First-principles data

According to DD-PBE0, hexagonal BiOF (space group P6_3mc) has a computed min. direct gap of 4.682 eV. Experimentally, BiOF (matlockite (PbFCl) type, P4/nmm) has a band gap of 3.6 eV.
According to PBEsol, orthorhombic Ga3SbN2 (space group Cmc2_1) has a highest Γ-point phonon frequency of the simulation cell of 577.9 cm-1 and an energy relative to the composition-weighted average of GaN and GaSb in their P63mc forms of 271.3 meV atom⁻¹.
At the r2SCAN+D4 level, monoclinic SrGa4S7 (space group C2/c) (remark: doubtful) shows a hole effective mass mh* harmonically averaged over directions of 1.200 m₀.
According to r2SCAN, In3Al2P2As3 (space group R3m) has an electron band mass of 0.08 m₀.
According to PBEsol, LaCd (space group R-3m) has an elastic modulus C33 of 98.74 GPa, an elastic modulus C44 of 16.41 GPa, a Poisson's ratio (Voigt–Reuss–Hill average) of 0.334, a longitudinal acoustic velocity (polycrystalline average) of 3.226 km/s, an aggregate shear-wave velocity VS of 1.610 km/s and a Debye characteristic temperature from elastic data of 175.5 K.
At the r2SCAN level, monoclinic Pb2O3 (space group P2_1/c) ([100] axis strained uniaxially by +1%) shows an a of 7.677 Å, a b of 5.658 Å, a cell length c of 7.862 Å, a density ρ of 9.777 g/cm^3, a mean nearest-neighbour (NN) spacing of 2.185 Å and a shortest Pb nearest-neighbour distance of 2.119 Å. Experiment gives unstrained Pb2O3 (monoclinic, P21/c) a density of 10.05 g/cm³.
According to PBEsol, Bi4Se3O4 (space group Amm2) has a volume per atom of 19.4 Å³ per atom.
According to Stillinger-Weber (force field), rhombohedral Cd3HgTe4 (space group R3m) (at 0.5 GPa) has a volume per atom of 33.5 Å³ per atom.
At the r2SCAN+rVV10 level, orthorhombic Sc3CoPd2Ag3Zn3 (space group Imm2) (remark: doubtful: it includes the strain energy of another functional's geometry) shows a ΔEf of -0.39 eV atom⁻¹.
According to r2SCAN, tetragonal Sr2CaCu (space group P4mm) has a ΔEf of 0.05 eV atom⁻¹.
According to B3LYP, tetragonal KCoO2 (space group P4/nmm) ((001)-plane biaxial strain: +1%) (remark: not the ground state) has a largest local spin magnetic moment μ_spin of 2.868 μB, an E_strained − E_unstrained of 1.616 meV atom⁻¹ and an average in-plane stress (tensile positive) of 1.717 GPa.
According to vdW-DF-C09, trigonal RbHgScF6 (space group P312) (uniaxial ε_[11-20] = +2.4%, ε⊥ = 0) has a computed band gap of 3.60 eV.
According to r2SCAN, orthorhombic Na2GeCl4 (space group Cmmm) (remark: doubtful) has an electron band mass of 0.73 m₀.
At the HSE06 level, trigonal CaMg2SbAs (space group P3m1) shows a computed min. direct gap of 1.672 eV.
According to vdW-DF-cx, monoclinic WMoSe4 (space group Cm) (at 2 GPa) has a computed min. direct gap of 1.205 eV. When WMoSe4 (alloy, P63/mmc) at ambient pressure is measured, the smallest direct gap is 1.6 eV (80 K, reflectance).
According to PET-MAD-S 1.6 (machine-learned potential), antifluorite K2Te ([001] axis strained uniaxially by +1.5%) has an E_strained − E_unstrained of 0.616 meV atom⁻¹ and a stress along the uniaxial loading direction (positive for tension) of 0.300 GPa.